compound & space group & system & measured & theory & remark & volume [Å^3/atom] \\
\hline
tetragonal Bi3In3Pd & No. 107 & - & - & DFT (PBEsol) & - & 25.5 \\
monoclinic calcium tellurite & No. 14 & - & CaTeO3 (P-1): volume 16.45 Å³/atom (275 K, diffraction) & DFT (PBEsol) & - & 15.0 \\
orthorhombic PdCoFeV & No. 47 & - & - & DFT (r2SCAN) & doubtful & 12.8 \\
monoclinic ZrV3S3Se5 & No. 8 & - & - & rev-vdW-DF2 & - & 19.9 \\
trigonal FeBaTeO6 & No. 149 & - & - & DFT (PBEsol) & - & 14.3 \\
trigonal PbSi5Ge6 & No. 156 & under 1 GPa & - & MACE-MPA-0 (machine-learned potential) & - & 23.0 \\
YFeB & P4/nmm & at 4 GPa & - & rMS-RPBEl & doubtful & 15.3 \\
MoSi3C4 & Pmm2 & Pmm2 order & - & GFN1-xTB (tight binding) & - & 12.0 \\
trigonal NbBaN2O8 & No. 164 & - & - & DFT (r2SCAN) & - & 13.2 \\
Ba3Bi2Se7 & I4/mmm & - & - & MACE-MPA-0 (machine-learned potential) & - & 34.4 \\
orthorhombic ordered Mo0.25W0.75Te2 & No. 44 & +2% (010) biaxial strain & - & r²SCAN+rVV10 & - & 26.6 \\
orthorhombic Cu2Ti & No. 63 & uniaxially strained by -0.75% along [001] & - & EAM (force field) & doubtful: it relaxed to a cell whose proportions differ from the given one's by over 8% & 13.9 \\